Compound & Symmetry & experiment & Functional & Calculated band gap [eV] \\
\hline
GeZnSnO4 & Pmma & - & DFT-HSE06 & 0.91 \\
Pt4GeSi3 & Cmc21 & - & DFT-PBEsol & 0.00 \\
KYS$_2$ & R$\bar{3}$m, no. 166 & KYS2 (R-3m): band gap 4.01 eV (doped, band edge in photoluminescence excitation) & GW (G₀W₀@PBE) & 3.85 \\
TiMoCoAl & F-43m & - & DFT-PBE & 0.00 \\